* ReMoS₄ in Pmmn, No. 59: PBE+D3(BJ) volume 17.0 Å³/atom
* Si₅C₃SnGe in Cm, No. 8: GFN1-xTB (tight binding) volume 15.6 Å³/atom
* Ga₂AlIn₂Y₃N₈ in Cm, No. 8: PBEsol volume 12.0 Å³/atom
* RuY₃ in Pnma, No. 62: PBEsol volume 25.6 Å³/atom
* InY₃PN₃ in P4/mmm, No. 123: PBEsol volume 16.1 Å³/atom
* Al₂PAs in Pmn2₁, No. 31: PBEsol volume 21.6 Å³/atom
* HfZrTiGeO8 in I-4: LDA volume 10.2 Å³/atom
* CsSnI2Cl in P4/mmm: PBEsol volume 42.2 Å³/atom
* In₂ScN₃ in Cc, No. 9: PBE volume 15.6 Å³/atom
* Zr2GeSiO8 in I-4: PBE volume 10.5 Å³/atom
* antiferrodistortive TiSrO₃: PBEsol volume 11.8 Å³/atom; vs experimental value: volume 11.84 Å³/atom (diffraction)
* GaIn₂P₃ in P3m1, No. 156: PBEsol volume 23.6 Å³/atom
* WMo₃Nb₂ in P3m1, No. 156: PET-MAD-S 1.6 (machine-learned potential) volume 16.5 Å³/atom
* Cd₃STe₂ in P31m, No. 157: r2SCAN volume 31.7 Å³/atom
* In4AlGaAs3Sb3 in Cm: PET-MAD-S 1.6 (machine-learned potential) volume 29.6 Å³/atom
* Ga3PSb2 in Imm2: r2SCAN volume 25.7 Å³/atom